{"formula": "GaAl5P5As", "sg": "Cm", "case": "at 3 GPa", "xc": "Hartree-Fock", "calculated band gap [eV]": 7.60}
{"formula": "thallium tin zinc telluride Tl2SnZn2Te4", "sg": "C2/m", "xc": "DFT-HSE06", "calculated band gap [eV]": 0.86}
{"formula": "delafossite PdCoO2", "sg": "R-3m", "case": "+1.6% biaxial strain in the (10-10) plane, other dimensions held", "xc": "HSEsol+SOC", "calculated band gap [eV]": 0.00, "experimental value": "unstrained PdCoO2 (delafossite, R-3m): band gap 0 eV (metallic, no gap)"}
{"formula": "copper nickel oxide CuNiO2", "sg": "C2/m", "case": "+1% biaxial strain in the (001) plane", "xc": "DFT-HSE06", "remark": "doubtful", "calculated band gap [eV]": 2.43, "experimental value": "CuNiO2 (phase not stated): band gap 2.4 eV (sol-gel film on p-Si)"}
{"formula": "intermetallic Ni2CuAl3", "sg": "Cmmm", "xc": "DFT-PBEsol", "calculated band gap [eV]": 0.00}
{"formula": "Ba3Br5Cl", "sg": "Amm2", "xc": "DFT-r2SCAN", "calculated band gap [eV]": 4.39}
{"formula": "magnesium mercury zinc selenide MgHg2ZnSe4", "sg": "R3m", "xc": "HISS", "calculated band gap [eV]": 1.31}
{"formula": "intermetallic MoCuNi2", "sg": "I4/mmm", "case": "on the lattice of MoPtNi2", "xc": "DFT-HSE06", "calculated band gap [eV]": 0.00}
{"formula": "hexagonal Sc3In", "sg": "P63/mmc", "xc": "DFT-PBEsol", "calculated band gap [eV]": 0.00}
{"formula": "beryllium zinc selenide BeZnSe2", "sg": "Pmc2_1", "xc": "GW (G0W0 from PBE)", "calculated band gap [eV]": 3.60}
{"formula": "FrRbTiCl6", "sg": "F-43m", "xc": "DFT-HSE06", "calculated band gap [eV]": 3.67}
{"formula": "intermetallic Sc4AgAl3", "sg": "Pmmm", "xc": "DFT-HSE06", "calculated band gap [eV]": 0.00}
{"formula": "LiSbSe2", "sg": "R-3m", "xc": "B1WC", "calculated band gap [eV]": 1.19}
{"formula": "CdZn2S3", "sg": "Cc", "case": "at 2 GPa", "xc": "PBEsol+D3", "calculated band gap [eV]": 1.62}
{"formula": "Sc3InN4", "sg": "P4/mmm", "xc": "DFT-HSE06", "calculated band gap [eV]": 1.39}
{"formula": "In2AlP2Sb", "sg": "Cm", "xc": "DFT-HSE06", "calculated band gap [eV]": 1.09}